Simulation summary

With B3LYP, we obtain for gold monoselenide (AuSe) in C2/m, monoclinic (remark: it relaxed far from the starting structure) a ΔE<sub>f</sub> of -0.22 eV atom⁻¹. In the lab, it shows a formation enthalpy of -7.95 kJ/mol (powder, 298.15 K, Knudsen effusion vapour pressure).
Calculations on bixbyite dysprosium oxide with rev-vdW-DF2 yield a ΔE<sub>f</sub> of -3.76 eV atom⁻¹. Experiment gives Dy2O3 (Ia-3) a formation enthalpy of -1865.2 kJ/mol (cubic, 298 K).
With DFT-HSE06, we obtain for L12-ordered Pt<sub>3</sub>Cr a lattice parameter a of 3.907 Å. Experimentally, Pt3Cr (Pm-3m) has a = 3.874 Å (quoted Cr-Cr distance along the cube edge).
Calculations on cadmium antimonide (CdSb) in Pbca, orthorhombic with r2SCAN+D4 yield an elastic modulus C<sub>33</sub> of 77.4 GPa, an elastic modulus C<sub>44</sub> of 14.7 GPa and an elastic modulus C<sub>66</sub> of 24.0 GPa.
Calculations on iron(II) bromide (FeBr<sub>2</sub>) in P-3m1, trigonal with RPBE (remark: it relaxed far from the starting structure) yield a calculated band gap of 0.00 eV.
With vdW-DF-cx, we obtain for TiCu<sub>3</sub>LiS<sub>4</sub> in P-43m, cubic a volume of 17.9 Å^3/atom.
With DFT-r2SCAN, we obtain for 1T-TiSe2 in P-3m1 a bulk elastic modulus of 27 GPa.
With DFT-PBEsol, we obtain for In<sub>2</sub>Li<sub>2</sub>GeSe<sub>6</sub> in Cc, monoclinic a ΔE<sub>f</sub> of -0.67 eV atom⁻¹.
Calculations on scheelite-type CaMoO4 in I41/a with DFT-HSE06 yield a calculated band gap of 5.06 eV. When it is measured, the band gap is 3.79 eV (tetragonal scheelite, powder, UV-vis diffuse reflectance).
Calculations on neodymium orthoferrite (NdFeO<sub>3</sub>) with HSE06+D3 (remark: in its own antiferromagnetic order; 4f moments left out) yield a total magnetic moment per atom of 0.00 μ_B/atom.
Calculations on zinc-blende InAs in F-43m with HSEsol yield an elastic modulus C<sub>33</sub> of 91.0 GPa, an elastic modulus C<sub>44</sub> of 41.0 GPa and an elastic modulus C<sub>66</sub> of 41.0 GPa. In the lab, it shows a C44 of 39.6 GPa (cubic ZnS structure).
Calculations on Ti<sub>2</sub>Na<sub>2</sub>As<sub>2</sub>O in I4/mmm, tetragonal with MS2 yield a lattice parameter a of 4.055 Å and a length of lattice vector c of 15.167 Å. In the lab, it shows a = 4.07, c = 15.288 Å (anti-K2NiF4 type).
Calculations on H-phase Ti<sub>2</sub>CS with AM05 yield a bulk elastic modulus of 196 GPa. As measured, it has a bulk modulus of 191 GPa (MAX phase).
With DFT-HSE06, we obtain for α-cesium chloride in Pm-3m, cubic a frequency of the highest optical mode at Γ with LO–TO splitting of 149 1/cm and a zone-centre longitudinal optic mode frequency of 149 1/cm. In experiments on it, the zone-centre LO phonon is 165 cm⁻¹ (CsCl type, infrared reflectivity oscillator fit).
With HSEsol, we obtain for tetradymite-type Sb<sub>2</sub>Te<sub>2</sub>Se a Θ<sub>D</sub> of 173 K.
Calculations on CsTmCdTe3 in Cmcm with RPBE yield a volume of 41.4 Å^3/atom. Experimentally, it has a volume of 36.54 Å³/atom (293 K, diffraction).